Computed values

HMnO2 [I4/m] by DFT (r2SCAN) -> atomic volume 11 A^3/atom; vs observed: HMnO2 (Pnma): volume 8.72 Å³/atom (diffraction)
NbSe4Sn, 2D sheet, lattice fixed to that of NbSnS4 by DFT (PBEsol) -> density of electronic states g(E) within roughly 0.2 eV on either side of the Fermi level 0.412 states/eV per atom
indium(II) sulfide [R3m, no. 160] by PBE+D3(BJ) -> G_VRH 17.20 GPa, Young's modulus E in the Hill approximation 43.31 GPa, c11 75.99 GPa, c12 24.92 GPa, c13 13.71 GPa
tetragonal BaCu2S2, ε = +2% along [100], all other strain components zero by PBE+D3 -> lowest zone-center optical phonon frequency (negative if imaginary) 69.45 1/cm
α-O4SnW by DFT-LDA -> atomic volume 13 A^3/atom; vs observed: volume 13.65 Å³/atom (diffraction)
Cd4HgSe5 [P3m1, no. 156], biaxially strained by +1.2% in the (0001) plane by DFT (r2SCAN) -> calculated minimum direct band gap 0.373 eV
As2Ru2Sr [I4/mmm, no. 139], -1% strain applied along the [100] axis by DFT (PBEsol) -> lattice parameter c 11.05 Å, ρ 7.675 g/cc, average nearest-neighbor distance 2.584 Å, min. Ru–1NN distance 2.402 Å, distance from Ru to its farthest first-shell neighbor 2.412 Å, mean strain normal to the load axis 0.452 %; vs observed: unstrained As2Ru2Sr (ThCr2Si2-type tetragonal, I4/mmm): a = 4.171, c = 11.184 Å (powder XRD)
MoSe4W [P-6m2, no. 187] by revPBE -> calculated minimum direct band gap 1.265 eV; vs observed: MoSe4W (alloy, P63/mmc): smallest direct gap 1.6 eV (80 K, reflectance)
Cl2HfP2Pt [P2/m, no. 10] by LAK (remark: doubtful: it includes the strain energy of another functional's geometry) -> ΔHf -0.6 eV per atom
NbTiO4 [I-4m2] by DFT (PBEsol) -> magnetic moment per atom 0.1 Bohr magnetons per atom
O6SnSr2Zr [Fm-3m, no. 225] by revTPSS (remark: doubtful: it includes the strain energy of another functional's geometry) -> energy per atom referenced to the Pmm2 structure -16.75 meV/atom
BaHfO6SrTi [P4/nmm, no. 129], under biaxial strain of -2.25% in the (001) plane, other dimensions fixed by DFT (PBE) (remark: doubtful) -> harmonic mean of the directional hole effective masses 1.419 m_0
La3NiPbO8 [Cmcm] by PBE+U -> largest atomic spin magnetic moment 2.040 μ_B
B4 magnesium monoxide, lattice fixed to that of ZnO by DFT (r2SCAN) -> calculated minimum direct band gap 4.357 eV; vs observed: unstrained MgO (rock-salt, Fm-3m): band gap 7.8 eV (approximate)
Al4P2AsSb [R3m] by DFT (PBE) -> harmonic mean of the directional hole effective masses 0.271 m_0, G_VRH 39.17 GPa, Young's modulus E in the Hill approximation 98.44 GPa, c11 125.8 GPa, c12 40.43 GPa
ZrGeSi2O8 [P2/m], +2% biaxial strain in the (100) plane, other dimensions held by rigid-ion Morse (force field) -> energy difference ΔE with respect to the unstrained lattice 15.30 meV/atom, average in-plane stress (tensile positive) 12.11 GPa